Calculated properties

PBEsol gives Ca3HfMn2O9 (P-3m1) an enthalpy of formation of -2.72 eV per atom.

vdW-DF-cx gives As₂Bi₂Hf₃Ti (P3̄m1, trigonal) (P3̄m1-type order, 50% pairs of dissimilar atoms) (remark: doubtful: it includes the strain energy of another functional's geometry) an enthalpy of formation of -0.65 eV per atom.

PBEsol gives HgPb₂Te₆Zn₃ (C2/m, monoclinic) an enthalpy of formation of -0.19 eV per atom.

MS1 gives MoPtTi₂ (P4/mmm, tetragonal) an enthalpy of formation of -0.67 eV per atom.

AM05 gives Ag₂Ni₂W (C2/m, monoclinic) (remark: doubtful: it includes the strain energy of another functional's geometry) an enthalpy of formation of 0.33 eV per atom.

HSE06 gives Cd₂Pb₃S₅ (C2/m, monoclinic) an enthalpy of formation of -0.55 eV per atom.

r2SCAN predicts that La₂MgO₆Ti (R3̄, rhombohedral) has an enthalpy of formation of -3.63 eV per atom.

PBEsol gives Sr2VPtO6 (Fm-3m) an enthalpy of formation of -2.14 eV per atom.

PET-OMAD-S (machine-learned potential) predicts that ordered ZrSi₀.₅Ge₁.₅ (C2, monoclinic) has an enthalpy of formation of -0.64 eV per atom.

r2SCAN predicts that AgCl₆RhTl₂ (Fm3̄m, cubic) has an enthalpy of formation of -0.95 eV per atom.

SCAN predicts that La₅Sb₃ (P6₃/mcm, hexagonal) (remark: doubtful: it includes the strain energy of another functional's geometry) has an enthalpy of formation of -1.11 eV per atom. As measured, it has a formation enthalpy of -853.7 kJ/mol (300 K, direct-reaction isoperibol calorimetry).

r2SCAN gives BaLi₄Sb₂ (R3̄m, rhombohedral) an enthalpy of formation of -0.94 eV per atom.

OFR2 gives Hf3Al5 (Pmmm) (remark: doubtful: it includes the strain energy of another functional's geometry) an enthalpy of formation of -0.42 eV per atom.

r2SCAN gives BaCuNiF6 (C2) (remark: doubtful: it includes the strain energy of another functional's geometry) an enthalpy of formation of -2.75 eV per atom.

LDA predicts that C₁₈H₁₀Cl₂O₂Se₂ (P1̄, triclinic) (remark: doubtful: it includes the strain energy of another functional's geometry) has an enthalpy of formation of -0.09 eV per atom.

HSE06 predicts that CaCs₂S₄Zn₂ (C2/m, monoclinic) has an enthalpy of formation of -1.39 eV per atom.

mBEEF gives Sn4Pb2S3Te3 (P3m1) (remark: doubtful: it includes the strain energy of another functional's geometry) an enthalpy of formation of -0.32 eV per atom.

r2SCAN gives GeNbV₂ (Ama2, orthorhombic) an enthalpy of formation of -0.32 eV per atom.

PBEsol gives AlCo₈Ga₄Mn₃ (Pm3̄m, cubic) an enthalpy of formation of -0.29 eV per atom.

r2SCAN gives AgCd2AlSe4 (P1) (P1 order with 54% unlike pairs) an enthalpy of formation of -0.68 eV per atom.

PBEsol gives Sn3Ge2SiN8 (R3m) an enthalpy of formation of -0.05 eV per atom.

TM predicts that Ag₃SbSn₂ (P4/mmm, tetragonal) (remark: doubtful: it includes the strain energy of another functional's geometry) has an enthalpy of formation of 0.04 eV per atom.

PBE+U predicts that Rb2Mn3O4 (C2/c) has an enthalpy of formation of -1.79 eV per atom.

r2SCAN+D4 predicts that C26H8Br2F14N2O4 (P-1) (remark: doubtful: it includes the strain energy of another functional's geometry) has an enthalpy of formation of -0.73 eV per atom.

PET-OMat-S (machine-learned potential) predicts that Fe₂NbZr₂ (Immm, orthorhombic) has an enthalpy of formation of -0.14 eV per atom.

PBEsol gives Cu₈Si (I4/mmm, tetragonal) an enthalpy of formation of -0.06 eV per atom.

LDA gives Al₃Rh₂ (I4/mmm, tetragonal) (remark: doubtful: it includes the strain energy of another functional's geometry) an enthalpy of formation of -0.88 eV per atom.

PBEsol predicts that LaAuOS (Cmme) has an enthalpy of formation of -2.06 eV per atom.

SCAN predicts that C₃MoSiV (P3m1, trigonal) (remark: doubtful: it includes the strain energy of another functional's geometry) has an enthalpy of formation of 0.16 eV per atom.

rSCAN predicts that Ag₂MgSe₃SiTe (Cm, monoclinic) (remark: doubtful: it includes the strain energy of another functional's geometry) has an enthalpy of formation of -0.52 eV per atom.

LDA predicts that Mg3Au4Al (I4/mmm) has an enthalpy of formation of -0.59 eV per atom.

PBEsol predicts that Nb₃PtTa₂ (Cmmm, orthorhombic) has an enthalpy of formation of -0.23 eV per atom.